Crystal & Space group & Theory & Result & lab value \\
\hline
BeGeN$_{2}$ & I-42d & HSE06 hybrid DFT & calculated minimum direct energy gap 4.53 eV; calculated density 4.99 g/cm3; decomposition energy ΔE$_{d}$ (compound minus competing phases) 6 meV atom⁻¹ & BeGeN2 (Pmc21): band gap 4.9 eV (powder, diffuse reflectance) \\
NaGa3SnP4 & P3m1 & HSE06 hybrid DFT & calculated minimum direct energy gap 1.79 eV & - \\
Cs2SiO2F2 & Pnma & HSE06 hybrid DFT & calculated minimum direct energy gap 5.87 eV; calculated band gap with SOC 5.86 eV & - \\
O$_{3}$SnZr & R-3 & HSE06+D3 & calculated minimum direct energy gap 3.70 eV; calculated density 5.16 g/cm3; decomposition energy ΔE$_{d}$ (compound minus competing phases) 187 meV atom⁻¹ & - \\
pyrope (Al$_{2}$Mg$_{3}$O$_{12}$Si$_{3}$) & - & HSE06 hybrid DFT & calculated minimum direct energy gap 7.11 eV & band gap 8.7 eV (pyrope, 300 K, normal-incidence specular reflectance) \\
CaSn3S4 & R3 & r²SCANh & calculated minimum direct energy gap 1.65 eV; calculated band gap with SOC 1.53 eV; calculated density 4.26 g/cm3; decomposition energy ΔE$_{d}$ (compound minus competing phases) 60 meV atom⁻¹ & - \\
cubic O$_{4}$SnW & - & r²SCAN+U & calculated minimum direct energy gap 4.05 eV & optical gap 2.91 eV (β, powder, microcubes) \\
Ag$_{3}$Cu$_{3}$Ge$_{6}$P$_{12}$Sn$_{4}$ & R3m & HSE06 hybrid DFT & calculated minimum direct energy gap 0.58 eV; calculated density 5.33 g/cm3; decomposition energy ΔE$_{d}$ (compound minus competing phases) 41 meV atom⁻¹ & - \\
LiBe2NOF6 & No. 152 & r²SCAN+D3 & calculated minimum direct energy gap 3.36 eV & - \\
Hg$_{4}$Sn$_{23}$ & I-43m & HSE06 hybrid DFT & calculated minimum direct energy gap 1.24 eV & - \\
Al$_{2}$MgO$_{10}$Ti$_{3}$ & Amm2 & HSE06 hybrid DFT & calculated minimum direct energy gap 4.58 eV; calculated density 3.71 g/cm3; decomposition energy ΔE$_{d}$ (compound minus competing phases) 22 meV atom⁻¹ & - \\
Al$_{2}$AsGa$_{4}$Sb$_{5}$ & P3m1 & HSE06 hybrid DFT & calculated minimum direct energy gap 0.58 eV & - \\
HfN$_{3}$TaZn & R3m & HSE06 hybrid DFT & calculated minimum direct energy gap 1.46 eV & - \\
BF$_{3}$ & Cmcm & HSE06+D3 & calculated minimum direct energy gap 10.65 eV; calculated density 1.85 g/cm3; decomposition energy ΔE$_{d}$ (compound minus competing phases) 15 meV atom⁻¹ & BF3 (phase not stated): density 1.87 g/cm³ (143 K, solid, relative density) \\
Be$_{5}$N$_{6}$Si$_{2}$ & C2 & HSE06 hybrid DFT & calculated minimum direct energy gap 4.14 eV; calculated density 3.09 g/cm3; decomposition energy ΔE$_{d}$ (compound minus competing phases) 40 meV atom⁻¹ & - \\
HgNbHSe2 & P-6m2 & HSE06 hybrid DFT & calculated minimum direct energy gap 1.36 eV & - \\
MoOF3 & Cm & r²SCAN+U+rVV10 & calculated minimum direct energy gap 1.45 eV; calculated band gap with SOC 1.39 eV & - \\
MgAuAlS3 & R3m & HSEsol & calculated minimum direct energy gap 1.68 eV; calculated density 4.55 g/cm3 & - \\
O$_{4}$S$_{3}$Y$_{4}$ & Amm2 & HSE06 hybrid DFT & calculated minimum direct energy gap 3.09 eV; calculated band gap with SOC 3.08 eV & - \\
NiO$_{6}$Pb$_{2}$Te & C2/m & HSE06 hybrid DFT & calculated minimum direct energy gap 3.53 eV; calculated band gap with SOC 3.51 eV; calculated density 9.12 g/cm3; decomposition energy ΔE$_{d}$ (compound minus competing phases) 46 meV atom⁻¹ & - \\
Hg$_{2}$SSe$_{3}$ & P2$_{1}$ & r²SCAN+rVV10 & calculated minimum direct energy gap 0.74 eV & - \\
BCPSi & R3m & r2SCAN meta-GGA & calculated minimum direct energy gap 2.82 eV & - \\
CdPSb & P4$_{1}$2$_{1}$2 & HSE06 hybrid DFT & calculated minimum direct energy gap 1.30 eV; calculated density 5.03 g/cm3; decomposition energy ΔE$_{d}$ (compound minus competing phases) 75 meV atom⁻¹ & - \\
O$_{3}$W & P2/c & r2SCAN meta-GGA & calculated minimum direct energy gap 2.28 eV & O3W (P21/c): smallest direct gap 3.5 eV (direct optical gap, photoelectrochemical) \\
B$_{9}$Cu$_{4}$Se$_{9}$ & P-1 & HSE06 hybrid DFT & calculated minimum direct energy gap 2.39 eV & - \\
Ga$_{2}$HgP$_{4}$Si & Pmn2$_{1}$ & HSE06 hybrid DFT & calculated minimum direct energy gap 2.08 eV; calculated band gap with SOC 2.06 eV; calculated density 4.92 g/cm3; decomposition energy ΔE$_{d}$ (compound minus competing phases) 6 meV atom⁻¹ & - \\
trigonal Mo$_{2}$O$_{8}$Zr & P-31c & HSE06 hybrid DFT & calculated minimum direct energy gap 4.58 eV & - \\
GaLiO$_{2}$ & Cm & HSE06 hybrid DFT & calculated minimum direct energy gap 3.42 eV; calculated density 4.21 g/cm3; decomposition energy ΔE$_{d}$ (compound minus competing phases) 33 meV atom⁻¹ & GaLiO2 (Pna21): band gap 5.2 eV; GaLiO2 (orthorhombic, class 2mm, Pna21): density 4.19 g/cm³ \\
C$_{6}$H$_{8}$BN$_{3}$ & Cc & HSE06 hybrid DFT & calculated minimum direct energy gap 2.97 eV & - \\
AlNa$_{2}$O$_{5}$Ta & Cc & HSE06 hybrid DFT & calculated minimum direct energy gap 4.24 eV & - \\
GeInLiO$_{4}$ & P4$_{1}$22 & HSE06 hybrid DFT & calculated minimum direct energy gap 4.34 eV; calculated density 5.47 g/cm3 & - \\
Cu$_{2}$S$_{3}$Si & Imm2 & r2SCAN meta-GGA & calculated minimum direct energy gap 0.44 eV & Cu2S3Si (Cc): band gap 2.56 eV (powder) \\